Calculated properties

| Crystal | Space group | System | measured | Method | Remark | Result |
|---|---|---|---|---|---|---|
| monoclinic Cr5 O14 Sr5 | Cm | - | - | r2SCAN meta-GGA | - | volume 12.5 Å³/atom |
| Ba3Ag2 | I4/mmm | - | - | r2SCAN+rVV10 | - | highest plasma frequency of any direction 3.51 eV |
| hexagonal O2 Rb1 Sc1 | P63/mmc | - | - | r2SCAN meta-GGA | - | highest vibration at Γ, without the longitudinal shift 601 cm⁻¹; strongest Raman line between 120 and 400 cm⁻¹ 365 cm⁻¹; scattering efficiency of the strongest Raman line between 120 and 400 cm⁻¹ 90.8 10⁻⁹ per cm and steradian; share of the strongest Raman line between 120 and 400 cm⁻¹ in the spectrum's area 72 %; scattering efficiency of all the Raman lines between 120 and 400 cm⁻¹, longitudinal ones aside 100.2 10⁻⁹ per cm and steradian |
| Al2MoO6 | P42/mnm | - | - | Boltzmann equation in the hybrid HSE06 | - | share of the lattice thermal conductivity that is tunnelling between modes at 300 K by the Boltzmann equation in HSE06 8.52 %; ratio of the best direction's lattice thermal conductivity to the worst's at 300 K by the Boltzmann equation in HSE06 1.22; lattice thermal conductivity in its worst direction at 300 K by the Boltzmann equation in HSE06 8.57 W/(m K); mean width of the phonons, as a share of their frequency, at 300 K by the Boltzmann equation in HSE06 2.63 %; mean lattice thermal conductivity at 300 K by the Boltzmann equation in HSE06 9.82 W/(m K); mean lattice thermal conductivity in HSE06 at 300 K in grains of 20 nm 4.81 W/(m K) |
| BiBO3 | P21/c | - | volume = 13.07 Å³/atom (diffraction) | HSE06 hybrid DFT | - | volume 13.4 Å³/atom |
| Tb2Cr2C3 | C2/m | - | - | r2SCAN meta-GGA | - | formation energy -0.35 eV/atom |
| orthorhombic Ag1 S3 Sr1 Y1 | Cmcm | - | - | r2SCAN+rVV10 | - | shear modulus 21 GPa; Young's modulus 56 GPa |
| orthorhombic Pd2 S3 | Pmmn | - | - | r2SCAN+rVV10 | - | formation energy -0.31 eV/atom |
| monoclinic Au3 In1 Li6 | P21/m | - | - | r2SCAN meta-GGA | - | bulk modulus 44 GPa |
| triclinic Ge5 K2 Ni3 O14 | P-1 | - | - | r2SCAN+U | - | free path beyond which half of the heat is carried at 300 K by the Boltzmann equation in r2SCAN+U 12.1 nm; share of the heat-carrying phonons' scattering that is by four-phonon collisions at 300 K by the Boltzmann equation in r2SCAN+U 19.0 % |
| Nd2(CN2)NCl | Cmmm | gap: HSE06, wavelength: 589, thickness: 500 | - | an independent-particle absorption spectrum (r2SCAN+rVV10, shifted to HSE06's gap) | 4f levels left out | theoretical height of the onset of absorption above the band gap 0.80 eV; refractive index at 589 nm 2.28; birefringence at 589 nm 0.109 |
| layered perovskite Sr2TiO4 | - | - | band gap = 3.52 eV (powder, 295 K, diffuse reflectance) | G0W0 with the Bethe-Salpeter equation (from r2SCAN) | estimated for the indirect exciton, with the direct one at 3.90 eV | theoretical optical gap by G0W0 and the Bethe-Salpeter equation 3.61 eV |
| tetragonal Ba1 Cl2 F2 Pb1 | P4mm | - | - | r2SCAN+rVV10 | - | density 5.85 g/cm³; energy above competing phases 13 meV/atom; cohesive energy 4.51 eV/atom |
| BiNbO4 | Pnna | - | optical gap = 3.08 eV (at an unstated temperature, by diffuse reflectance, on a polycrystal) | HSE06 hybrid DFT | - | theoretical band gap 4.35 eV |
| alpha-quartz-type BeF2 | - | - | - | rev-vdW-DF2 | - | magnetic moment 0.00 μB/atom |
| TlZnAsO4 | P21 | - | - | r2SCAN meta-GGA | - | density 6.02 g/cm³; energy above competing phases -31 meV/atom; cohesive energy 3.97 eV/atom |